{"formula": "NaAlS2", "sg": "R-3m", "xc": "r²SCANh", "theoretical VBM–CBM gap [eV]": 3.72}
{"formula": "RbTlNi₃S₄", "sg": "R3m", "xc": "r²SCAN+rVV10", "V/N [A^3/atom]": 22.2}
{"formula": "Na₃Fe₅O₉", "sg": "P1", "xc": "r²SCAN+U", "V/N [A^3/atom]": 13.9, "experimental value": "Na3Fe5O9 (C2/c): volume = 12.59 Å³/atom (diffraction)"}
{"formula": "AgAuF₄", "sg": "I4/mcm", "xc": "HSE06 hybrid DFT", "theoretical direct gap Eg^dir [eV]": 2.58}
{"formula": "D019 Ti₃In", "xc": "r2SCAN meta-GGA", "bulk modulus B [GPa]": 116}
{"formula": "antiperovskite Cr₃GaN", "sg": "Pm-3m", "case": "NM calculation", "xc": "r2SCAN meta-GGA", "shear modulus [GPa]": 127, "elastic modulus (E) [GPa]": 327}
{"formula": "Hf2S", "sg": "P63/mmc", "case": "no spin", "xc": "HSE06+D3", "ρ [g/cm^3]": 11.56, "experimental value": "Hf2S (P63/mmc): density = 11 g/cm³ (x-ray)"}
{"formula": "K₂PdTeO₅", "sg": "Cmcm", "xc": "r2SCAN meta-GGA", "E_f [eV atom⁻¹]": -1.34}
{"formula": "double perovskite Cs₂AgAuCl₆", "sg": "I4/mmm", "xc": "r²SCAN+rVV10", "V/N [A^3/atom]": 28.4, "experimental value": "volume = 29.98 Å³/atom (diffraction)"}
{"formula": "Ti₂Mn₂CuAl", "sg": "C2/m", "xc": "r2SCAN meta-GGA", "E_f [eV atom⁻¹]": -0.24}
{"formula": "K2LiCuSe2", "sg": "P-4m2", "xc": "r2SCAN meta-GGA", "V/N [A^3/atom]": 23.4}
{"formula": "NaCrSe2", "sg": "R-3m", "xc": "GGA-PBE", "maximum local moment m_max [μ_B]": 2.88, "magnetization [T]": 0.41, "ferromagnetic stabilization energy relative to the lowest competing magnetic order [meV per magnetic atom]": 0.0, "experimental value": "ordered moment = 2.36 μB (for Cr, powder neutron diffraction), saturation moment per atom = 0.75 μB (single crystal, in a saturating field, 2 K, SQUID magnetometry)"}
{"formula": "CuFeCl₄", "sg": "P-42c", "xc": "r²SCAN+U", "V/N [A^3/atom]": 24.9}
{"formula": "MgMnO₂(OH)₂", "sg": "C2/c", "xc": "GGA-PBE", "magnetic moment per atom [μB/atom]": 0.00}
{"formula": "ThIrH₃", "sg": "P-6m2", "xc": "r2SCAN meta-GGA", "V/N [A^3/atom]": 12.5}
{"formula": "SrPt₂Al₃", "sg": "P6/mmm", "xc": "r2SCAN meta-GGA", "magnetic moment per atom [μB/atom]": 0.00}